Computed values

Formula; Space group; Method; Remark; Formation energy [eV per atom]; experiment
PbZn5S3Se3; P3m1, no. 156; GGA-PBE; -; -0.65; -
NiPt; P-3m1, no. 164; GGA-PBE; doubtful: it includes the strain energy of another functional's geometry; 0.06; NiPt (P4/mmm): formation enthalpy -19 kJ/mol (298 K, calorimetry)
Ta2Se5; Pmm2, no. 25; MACE-MPA-0 (machine-learned potential); -; -0.36; -
In2PSb; R3m, no. 160; SevenNet-l3i5 (machine-learned potential); -; -0.13; -
YSc6AlN8; Pm, no. 6; LDA; -; -2.12; -
Mg2CdZn3Se6; P3m1, no. 156; GGA-PBEsol; -; -0.81; -
Ga2TeSe; Cm, no. 8; PBE+D3(BJ); -; -0.42; -
MoWAl2N4; P3m1, no. 156; GGA-PBEsol; -; -0.74; -